Calculated properties

rutile-type PdF2 in P42/mnm, (001) surface, 6.9 Å film / PBEsol / mean density of states in a window of roughly ±0.2 eV centred on E_F 0.890 states/eV per atom
MnS in No. 225 / LDA (VWN) (remark: not the ground state) / mean density of states in a window of roughly ±0.2 eV centred on E_F 0.701 states/eV per atom / mean Fermi speed 5.472 10⁵ m/s / spin polarization around the Fermi energy -25.72 % / maximum atom-resolved spin moment 3.637 μB [measured: ordered moment 4.54 μB (for Mn, at 4.2 K, by neutron diffraction)]
SnSi₂Ge₃(112̄0) slab in No. 156, 6.2 Å thick hydrogen-passivated film / LDA (remark: doubtful: it includes the strain energy of another functional's geometry) / γ (relative to bulk and molecular H₂) 0.067 J m-2
alpha-cristobalite SiO₂(1 0 0) slab, d_slab = 10.1 Å / PBEsol / ionisation energy 7.08 eV [measured: SiO2 (amorphous): ionisation energy 9.4 eV]
In₂AlPAs₂(0 1 0) slab in No. 8, d_slab = 4.1 Å / LDA / electron affinity χ 3.90 eV
WC-type WN / PBEsol / cell parameter a 2.845 Å / lattice parameter c 2.882 Å / density 16.26 g/cm^3 / nearest-neighbor distance averaged over all atoms 2.185 Å / minimum interatomic distance 2.185 Å [measured: a = 2.893, c = 2.826 Å (hexagonal, WC type (Bh), possibly oxygen-containing), density 15940 kg/m³ (hexagonal)]
high-temperature clinoenstatite (MgSiO₃), (0 0 1) slab, d_slab = 4.9 Å / HSE06@PBE / electron affinity χ 1.98 eV
YCI, ultrathin sheet / PBE / mean density of states in a window of roughly ±0.4 eV centred on E_F 0.260 states/eV per atom